Compound & Space group & System & Theory & Remark & Result & experiment \\
\hline
HfZrNb2O8 & Pm & +0.75% uniaxial strain along [001] & PBE & doubtful & density of states within about 0.4 eV of the Fermi energy 0.422 states/eV per atom & - \\
Nb8AsP7 & C2 & - & PET-MAD-S 1.6 (machine-learned potential) & - & formation energy -1.07 eV per atom & - \\
InS & C2/m, #12 & - & PBE+D3 & doubtful: it relaxed to a cell whose proportions differ from the given one's by over 8% & K_0 32 GPa & - \\
NbWN2Cl2 & Cm & - & MACE-MPA-0 (machine-learned potential) & doubtful: it includes the strain energy of another functional's geometry & formation energy -0.53 eV per atom & - \\
beta′-AgZn & Pm-3m & +1.5% shear strain between [001] and [110] & PBEsol & - & density of states within about 0.2 eV of the Fermi energy 0.239 states/eV per atom; average electron speed at the Fermi level 14.19 10⁵ m/s; elastic strain energy 0.381 meV atom⁻¹; tangential stress 0.768 GPa & - \\
BCT-ZnO & - & - & LDA & - & computed band-gap energy 0.72 eV & ZnO (P63mc): band gap = 3.34 eV \\
CdPbPCl & P3m1 & - & LDA & - & density of states within about 0.2 eV of the Fermi energy 0.245 states/eV per atom & - \\
AuZn2 & I4/mmm & +2.25% uniaxial strain along [110], other dimensions held & revPBE & - & density of states within about 0.2 eV of the Fermi energy 0.268 states/eV per atom; average electron speed at the Fermi level 11.92 10⁵ m/s & - \\
Sn₂Si₃Ge₅ & I4̄m2, #119 & - & MACE-MPA-0 (machine-learned potential) & - & volume 24.3 Å3/atom & - \\
Ag₂CrMn₃O₈ & R3̄m, #166 & - & r2SCAN & - & net magnetic moment μ 0.93 Bohr magnetons per atom & - \\
BaSb₂ & P6/mmm, #191 & - & PET-MAD-S 1.6 (machine-learned potential) & - & G_VRH 11.82 GPa; E_VRH 31.88 GPa; elastic constant C11 69.06 GPa; elastic constant C12 52.31 GPa; elastic constant C13 10.59 GPa; elastic constant C33 51.02 GPa & - \\
Pt₆GeSi₂ & P6̄2m, #189 & - & PBE & doubtful: it includes the strain energy of another functional's geometry & formation energy -0.50 eV per atom & - \\
B1 ScN & - & - & r2SCAN & - & volume 11.5 Å3/atom & volume = 11.39 Å³/atom (diffraction) \\
Co₄B₃ & C2/c, #15 & - & PBEsol & - & computed band-gap energy 0.00 eV & - \\
beta-Si₃N₄ & P6₃/m, #176 & starting from the P63/m structure & PBE & - & elastic constant C33 522.8 GPa; elastic constant C44 99.80 GPa & C33 = 600 GPa (β), C44 = 124 GPa (β, whiskers) \\
Co₃Cu₃In₂Bi₂ & Pmm2, #25 & - & PBEsol & - & density of states within about 0.2 eV of the Fermi energy 0.497 states/eV per atom; spin polarisation near the Fermi level -33.85 %; largest atomic spin magnetic moment 1.241 μB & - \\
La2RuCuSb4 & P-4m2 & -0.5% biaxial strain in the (100) plane & MACE-MPA-0 (machine-learned potential) & - & volume 25.3 Å3/atom & - \\
ZrVC₂ & P4/mmm, #123 & (001) plane strained biaxially by +1.5% & PBEsol & - & length of lattice vector a 3.191 Å; unit-cell edge length c 4.350 Å; mass density 6.231 g/cm³; mean distance to the closest neighbouring atom 2.175 Å; smallest first-neighbour distance of vanadium 2.175 Å; longest center-to-vertex distance in the V coordination polyhedron 2.256 Å & - \\
W₂MoS₆O₃ & Cmmm, #65 & 1 GPa & PBEsol & - & density of states within about 0.4 eV of the Fermi energy 0.304 states/eV per atom & - \\
CaGa₄O₇ & C2/c, #15 & uniaxial [001] strain of -3%, laterally clamped & HSE06@PBE & - & computed band-gap energy 4.21 eV & - \\
L10 FePd & - & - & SCAN & doubtful: it includes the strain energy of another functional's geometry & formation energy -0.20 eV per atom & - \\
CaHfV2O8 & I-4m2 & - & r2SCAN & - & largest atomic spin magnetic moment 0.000 μB & - \\
YInAlN3 & Imm2 & at 16 GPa & LDA & - & computed band-gap energy 1.73 eV & - \\
cubic TiS₂ & - & - & LDA & - & K_0 62 GPa & TiS2 (P-3m1): bulk modulus = 45.9 GPa \\
LaZnGa & P-6m2 & - & SevenNet-0 (machine-learned potential) & - & K_0 53 GPa & - \\
Pb₂SSe & R3̄m, #166 & under uniaxial strain of +3% in the [0001] direction & PBE & - & average transverse strain -0.965 % & - \\
W₂MoSe₆ & - & two-dimensional crystal & PBEsol & - & mean distance to the closest neighbouring atom 2.519 Å; thickness between the outermost atoms 3.347 Å; length of lattice vector a 3.268 Å; cell parameter along the b axis 16.98 Å; avg. NN distance at the Se site (3 neighbors) 2.520 Å & - \\
1T-PdTe₂ & - & - & PBEsol & - & length of lattice vector a 4.034 Å; unit-cell edge length c 5.086 Å; mass density 8.376 g/cm³; mean distance to the closest neighbouring atom 2.697 Å; smallest first-neighbour distance of palladium 2.697 Å; longest center-to-vertex distance in the Pd coordination polyhedron 2.697 Å & a = 4.03, c = 5.12 Å (CdI2 type (C6)), density = 8.29 g/cm³ (CdI2 type, polycrystal) \\
MgTl₂N₂ & R3̄m, #166 & - & MACE-MPA-0 (machine-learned potential) & - & K_0 83 GPa & - \\
rhombohedral LaFeO3 & R-3c & at 2 GPa & PBE & - & net magnetic moment μ 0.00 Bohr magnetons per atom & LaFeO3 (orthorhombic perovskite, Pnma) at ambient pressure: saturation moment per atom = 0.0088 μB (single crystal, in a saturating field, weak ferromagnetic moment of canted antiferromagnet, bulk) \\
Mg₃Hg₃S₅Se & P3m1, #156 & - & r2SCAN & - & formation energy -0.92 eV per atom & - \\
GeC₂O₆ & C2, #5 & - & MACE-MPA-0 (machine-learned potential) & - & wavenumber of the lowest-lying optical phonon at the Brillouin zone centre (negative if imaginary) 154.1 cm^-1 & - \\